First-principles data

formula	symmetry	case	functional	remark	cell volume per atom [Å³ per atom]	observed
scheelite-type lutetium orthovanadate	I41/a	-	PBEsol	-	11.2	LuVO4 (I41/amd): volume = 12.80 Å³/atom (298 K, diffraction)
CoPd2PtTe6	R-3	at 1.5 GPa	SOGGA	-	21.5	-
strontia	P63/mmc	-2% biaxial strain in the (11-20) plane	PBEsol	-	16.2	unstrained SrO (Fm-3m): volume = 17.19 Å³/atom (298 K, diffraction)
Sn2Ge7Si	Cm	-	PBEsol	-	24.6	-
H5 In1 K2	P4/mmm	-	r2SCAN	-	17.5	-
ordered W0.75Mo0.25Si2	Cmmm	+2.4% biaxial strain in the (010) plane	PBEsol	-	13.9	-
Ag2 Ba1 Mg1 O8 V2	P-3	+0.8% uniaxial strain along [0001]	PBEsol	-	13.4	-
silver bismuth telluride	R-3m	started as R-3m	vdW-DF-cx	-	28.7	AgBiTe2 (P-3m1): volume = 29.89 Å³/atom (diffraction)
WPd	P4/nmm	-	HISS	-	15.3	-
Na2AgCoCl6	P-3m1	-	r2SCAN	-	25.7	-
Au4 In3 Sb1	I4/mmm	-	PBEsol	-	22.4	-
Cd1 Pd3	Pm-3m	-	LAK	-	17.4	-
Cd1 Pr1 Se3 Tl1	Cmcm	-	PBEsol	-	28.1	-
Ga3 Ir1 Ni12	P4/mmm	-	MACE-MPA-0 (machine-learned potential)	-	11.6	-
Ir7 Ni1	I4/mmm	-	MACE-MPA-0 (machine-learned potential)	-	14.1	-
LiPO2	P21/m	-	PBEsol+D3(BJ)	doubtful: it relaxed to a cell whose proportions differ from the given one's by over 8%	11.1	-
Hg4 Se2 Te3 Zn1	I-4m2	-1% biaxial strain in the (001) plane	r2SCAN	-	31.5	-
Al4 As4 In1 Sb1	R3m	+0.5% biaxial strain in the (0001) plane	MACE-MPA-0 (machine-learned potential)	-	25.8	-
Au1 Pb2 Pt1	Pmma	-	PBEsol	doubtful: it relaxed to a cell whose proportions differ from the given one's by over 8%	22.7	-
Ag2 Mg1 S2 Se1 Si1 Te1	Cc	-	PBEsol	-	24.4	-
Cd3SnTe3S	Cm	-	r2SCAN	-	30.9	-
Co1 Cu5 In4	P3m1	-	SOGGA	-	16.2	-
HfPd2In	P4/mmm	-	MACE-MPA-0 (machine-learned potential)	-	18.5	-
Au5Sn	R32	-4.5% biaxial strain in the (11-20) plane	PET-MAD-S 1.6 (machine-learned potential)	-	18.4	unstrained Au5Sn (R32): volume = 17.88 Å³/atom (diffraction)
TiTaRh5Pt	Pmm2	-	HSE06	-	14.2	-
Fe1 H6 Rb3	Fm-3m	-	LDA	-	14.5	-
La1 O6 Sr2 W1	C2/m	-1% biaxial strain in the (001) plane	CHGNet 0.3.0 (machine-learned potential)	-	15.4	-
C52H32N6	P-1	at 1 GPa	LDA	doubtful: the cell isn't fully relaxed	9.0	C52H32N6 (P-1) at ambient pressure: volume = 10.63 Å³/atom (295 K, diffraction)
In1 Sn1 Ti1	Cmcm	-	PBEsol	-	20.2	-
silver tetrathiophosphate	I-42m	-2% biaxial strain in the (001) plane	HSE06	-	21.7	unstrained Ag3PS4 (Pmn21): volume = 21.32 Å³/atom (diffraction)
VTe3	Cmcm	at 1 GPa	r2SCAN+D3(BJ)	-	24.0	-
Fe1 Ni2 Ta1	P4/mmm	-	AM05	-	11.8	-